First-principles data

formula & space group & case & theory & remark & result & observed \\
\hline
tungsten zirconium silicide (WZrSi$_{2}$) & P2$_{1}$/m, monoclinic & - & r²SCAN+SOC & - & enthalpy of formation -0.40 eV/atom & - \\
epsilon1-tricopper germanide & - & uniaxially strained by -1.5% along [001] & DFT (PBEsol) & without LO-TO splitting & highest optical phonon frequency at Γ 243 cm⁻¹ & - \\
La-Rh-Al compound LaRhAl$_{5}$ & P4/mmm, tetragonal & - & DFT (PBEsol) & without LO-TO splitting & highest optical phonon frequency at Γ 354 cm⁻¹ & - \\
CdNbAu2 & P4/mmm & - & r2SCAN meta-GGA & - & electronic density of states near the Fermi level (within about 0.2 eV) 0.602 states/eV per atom; average band velocity magnitude at E$_{F}$ 6.142 10⁵ m/s & - \\
CsO$_{3}$Cl & P2$_{1}$/m, monoclinic & - & HSE06 hybrid DFT & - & theoretical density 3.071 g/cm3; average nearest-neighbour interatomic distance 1.814 Å; lattice parameter a 5.227 Å; b-axis lattice constant 6.075 Å; lattice parameter c 7.814 Å; lattice angle β of the conventional cell 109.4 ° & CsO3Cl (R3m): density = 3.626 g/cm³ (293 K) \\
V8Rh & I4/mmm & +2.4% uniaxial strain along [001] & HSEsol & - & cell volume per atom 12.8 Å³ per atom & - \\
Rb2KAu3Bi2 & R-3m & at 1 GPa & DFT (PBEsol) & - & cell volume per atom 30.7 Å³ per atom & - \\
La-Ir-Al compound LaIr$_{5}$Al$_{2}$ & I4/mmm, tetragonal & - & SG4 & - & K$_{0}$ 222 GPa & - \\
Y-Rh-In compound Y$_{2}$Rh$_{2}$In & Immm, orthorhombic & - & r²SCAN+D3(BJ) & - & electronic density of states near the Fermi level (within about 0.2 eV) 0.573 states/eV per atom & - \\
Sc-Zn-Al compound Sc$_{2}$ZnAl$_{3}$ & R$\bar{3}$m, rhombohedral & +1.5% (0001) biaxial strain, out-of-plane dimension fixed & HSE06 hybrid DFT & without LO-TO splitting & highest optical phonon frequency at Γ 411 cm⁻¹ & - \\
bcc elemental tantalum & - & uniaxially strained by +2% along [001] & LAK & - & electronic density of states near the Fermi level (within about 0.2 eV) 1.274 states/eV per atom; average band velocity magnitude at E$_{F}$ 5.760 10⁵ m/s; direction-averaged Drude plasma frequency 7.998 eV; ω$_{p}$ (basal plane) 8.111 eV; ħω_p,c 7.768 eV; directionally averaged resistivity–mean free path product 4.880 10⁻¹⁶ Ω m² & unstrained Ta (Im-3m): plasma energy = 6.2 eV, plasma energy = 7.2 eV (295 K, Drude fit) \\
W-Ag compound W$_{4}$Ag & I4/mmm, tetragonal & - & r²SCAN+SOC & - & electronic density of states near the Fermi level (within about 0.2 eV) 0.747 states/eV per atom & - \\
In$_{3}$Al$_{3}$P$_{5}$N & P3m1, trigonal & - & PET-MAD-S 1.6 (machine-learned potential) & - & cell volume per atom 21.2 Å³ per atom & - \\
Mg-Y-Al-In compound Mg$_{3}$Y$_{6}$Al$_{2}$In & Immm, orthorhombic & [010]–[001] shear strain: +4.5% & PET-OMAD-S (machine-learned potential) & - & strain energy 8.134 meV per atom; shearing stress (τ) 2.349 GPa & - \\
Ta$_{3}$TiCN$_{3}$ & Pm, monoclinic & - & PET-OMAD-S (machine-learned potential) & - & G$_{Hill}$ 172.5 GPa; Hill-averaged Young's modulus 430.3 GPa; isotropic Poisson ratio (VRH) 0.247; longitudinal sound velocity v$_{l}$ (polycrystalline) 6.358 km/s; transverse wave speed c$_{T}$ in a polycrystalline solid 3.685 km/s; Debye temperature (elastic) 555.4 K & - \\
cadmium zinc tin arsenide (CdZnSn$_{2}$As$_{4}$) & I$\bar{4}$, tetragonal & external pressure of 6 GPa & r2SCAN meta-GGA & - & volumetric change -8.078 % & - \\
CuPd & P3m1 & - & DFT (PBEsol) & - & electronic density of states near the Fermi level (within about 0.2 eV) 0.588 states/eV per atom; average band velocity magnitude at E$_{F}$ 5.287 10⁵ m/s; direction-averaged Drude plasma frequency 6.409 eV; ω$_{p}$ (basal plane) 6.882 eV; ħω_p,c 5.339 eV; directionally averaged resistivity–mean free path product 7.885 10⁻¹⁶ Ω m² & - \\
lithium copper sulfide (LiCuS) & P$\bar{6}$m2, hexagonal & - & DFT-LDA & - & G$_{Hill}$ 11.27 GPa; Hill-averaged Young's modulus 32.02 GPa; c$_{11}$ 164.2 GPa; c$_{12}$ 136.8 GPa; c$_{13}$ 9.05 GPa; c$_{33}$ 74.88 GPa & - \\
Sr-Al-Zn-Ga compound SrAlZn$_{2}$Ga & Imm2, orthorhombic & - & HISS & - & theoretical band gap E$_{g}$ 0.00 eV & - \\
lutetium aluminum oxide (Lu$_{6}$Al$_{2}$O) & Fm$\bar{3}$m, cubic & - & TM & - & cell volume per atom 21.7 Å³ per atom & - \\
Nb5Cu & P4/mmm & - & MACE-MPA-0 (machine-learned potential) & - & minimum optical phonon frequency ω$_{min}$ at the Γ point (imaginary modes negative) 79.53 cm⁻¹ & - \\
niobium sulfide (Nb$_{2}$S) & P4/nmm, tetragonal & uniaxially strained by +3% along [110] & HSE06+D3(BJ) & - & minimum optical phonon frequency ω$_{min}$ at the Γ point (imaginary modes negative) -65.84 cm⁻¹ & - \\
CaBiSbTiO6 & R3 & - & DFT (PBEsol) & doubtful: two programs disagree under PBEsol & optical anisotropy Δn (n$_{e}$ − n$_{o}$) -0.194 & - \\
beryllium cadmium oxide (BeCd$_{2}$O$_{3}$) & Imm2, orthorhombic & -0.8% isotropic strain within the (001) plane & DFT (PBEsol) & without LO-TO splitting & highest optical phonon frequency at Γ 751 cm⁻¹ & - \\